Computed values

We ran hybrid DFT (HSE06) on Li3Cu3P2S8 in P1 and found that its computed smallest direct gap is 3.143 eV.
When Re8Ge in I4/mmm, #139 is calculated with BEEF-vdW, the volume is 15.1 Å³ per atom.
When LaInS2 in R-3m, #166 is calculated with DFT (r2SCAN), the volume is 29.0 Å³ per atom.
We ran DFT (PBEsol) on VW2 in I4/mmm and found that its energy of formation is -0.10 eV per atom.
When Fe5Pb2Ge in I4/mmm is calculated with SevenNet-0 (machine-learned potential) (remark: without LO-TO splitting), the top optical phonon is 194 cm⁻¹.
When HfZr2Se6 in P-31c, #163 (biaxial ε∥ = -1%, (0001) plane) is calculated with HSE12s, the computed smallest direct gap is 1.633 eV.
We ran r²SCAN+D3(BJ) on Ti2SnPtS8 in P2/m, #10 and found that its energy of formation is -0.98 eV per atom.
When SrAu2GeS4 in I222, #23 is calculated with DFT-LDA, the energy of formation is -0.77 eV per atom.
We ran MS1 on CaHgGe in P63/mmc and found that its computed band gap is 0.00 eV.
We ran HSE06+D3(BJ) on elemental selenium (Se) in Cmme, #67 (at a pressure of 4.5 GPa) (remark: doubtful: the cell's symmetry or starting geometry may have kept it from a lower structure) and found that its density of states within about 0.4 eV of the Fermi level is 0.458 states/eV per atom.
When AgNa2Cl3 in P-3m1, #164 is calculated with DFT (PBEsol), the volume is 21.3 Å³ per atom.
We ran DFT (r2SCAN) on Hf5Zn4Al in P4/mmm, #123 and found that its density of states within about 0.2 eV of the Fermi level is 0.390 states/eV per atom, its shear modulus (Hill average) is 41.19 GPa, its Young's modulus (Hill average) is 111.2 GPa, its elastic constant C11 is 148.2 GPa, its elastic constant C12 is 108.2 GPa and its elastic constant C13 is 117.0 GPa.
When C2Br4 in P2_1/c, #14 (at a pressure of 2 GPa) is calculated with HSE06+D3, the volume is 24.0 Å³ per atom.
When ScMnF5 in C2/c, #15 is calculated with DFT (PBEsol), the mean electron mass is 2.93 electron masses.
We ran hybrid DFT (HSE06) on Ru2SiGe in P2_1, #4 (cell parameters taken from Fe2SiGe) and found that its computed band gap is 0.59 eV. In experiments on unstrained RuSi0.5Ge0.5 (alloy, P213), the band gap is 0.2 eV (electrical transport).
When YFe4Cu3O12 in Im-3, #204 (parallel magnetic moments) is calculated with DFT-LDA, the volume is 8.7 Å³ per atom. In experiments on YFe4Cu3O12 (Im-3), the volume is 9.76 Å³/atom (300 K, diffraction).